Computed values

When Li₂Mo₂O₁₁Se₂ in No. 31 is calculated with GGA-PBE, the formation energy is -1.61 eV/atom.

We ran HSE06 hybrid DFT on cubic BaZrO3 in Pm-3m and found that its C33 is 321 GPa, its C44 is 92.8 GPa and its C66 is 92.8 GPa.

When YVO4 in I41/amd is calculated with HSEsol (remark: the highest of several in any direction), the Γ-point LO phonon wavenumber is 1007 cm⁻¹.

When praseodymium hexaboride in No. 221 is calculated with HSE06+D3, the length of lattice vector a is 4.095 Å. When it is measured, a = 4.133 Å.

We ran vdW-DF3-opt2 on zinc-blende gallium(III) nitride in No. 216 and found that its V/N is 11.6 Å³/atom. In experiments on GaN (P63mc), the volume is 11.52 Å³/atom (diffraction).

We ran PBE0 on Cs5P5Se12 in P-4 and found that its formation energy is -0.71 eV/atom.

When MnPb₂O₄ in No. 114 is calculated with vdW-DF-cx, the length of lattice vector a is 12.746 Å and the length of lattice vector c is 5.130 Å. When it is measured, a = 12.773, c = 5.142 Å (diffraction).

We ran LAK on Cs₂W₃O₁₂Te in No. 173 and found that its G (polycrystalline average) is 28.4 GPa, its Young's modulus of a randomly oriented polycrystal is 73.4 GPa, its isotropic Poisson ratio ν is 0.294, its C11 is 145 GPa, its C12 is 63.8 GPa and its C13 is 33.7 GPa.

When KIO4 in I41/a is calculated with r2SCANh, the theoretical minimum direct band gap is 4.22 eV.

When Rh2S3 in Pbcn is calculated with revTPSS, the V/N is 15.6 Å³/atom. In the lab, Rh2S3 (Pbcn) shows a volume of 15.54 Å³/atom (diffraction).

We ran PBE0 on haydeeite (Cu₃MgO₆H₆Cl₂) and found that its theoretical minimum direct band gap is 4.75 eV.

We ran PBE0 on ilmenite-type magnesium metasilicate and found that its G (polycrystalline average) is 133 GPa, its Young's modulus of a randomly oriented polycrystal is 330 GPa, its isotropic Poisson ratio ν is 0.242, its C11 is 468 GPa, its C12 is 156 GPa and its C13 is 80.6 GPa. Measurements on it find a shear modulus of 132 GPa (single crystal, Brillouin spectroscopy at room conditions), a Poisson's ratio of 0.24 (akimotoite), a C11 of 472 GPa (ilmenite, single crystal), a C12 of 153 GPa (single crystal, Brillouin spectroscopy at room conditions) and a C13 of 70 GPa (ilmenite structure, 298 K). Measurements on MgSiO3 (phase not stated) find a Young's modulus of 90 GPa (ceramic).

We ran BEEF-vdW on thorianite (thoria) and found that its G (polycrystalline average) is 83.3 GPa, its Young's modulus of a randomly oriented polycrystal is 217 GPa, its isotropic Poisson ratio ν is 0.301, its C11 is 342 GPa, its C12 is 101 GPa and its C13 is 101 GPa. Measurements on ThO2 (Fm-3m) find a shear modulus of 100 GPa (fluorite), a Young's modulus of 240 GPa (cubic), a Poisson's ratio of 0.28 (303 K, density 9700 kg/m3), a C11 of 367 GPa (cubic, single crystal, 298 K) and a C12 of 106 GPa (cubic, single crystal, 298 K).

We ran r2SCAN meta-GGA on alpha-Al2O3 in R-3c and found that its theoretical minimum direct band gap is 7.19 eV. Experiment gives it a band gap of 8.8 eV (α, direct).

When A15 PbNb₃ in No. 223 is calculated with AM05, the V/N is 18.6 Å³/atom. Experiment gives it a volume of 18.96 Å³/atom (diffraction).

We ran LAK on gadolinium arsenide in No. 225 and found that its formation energy is -1.56 eV/atom. Measurements on GdAs (Fm-3m) find a formation enthalpy of -74.4 kcal/mol, or -1.61 eV/atom (NaCl structure).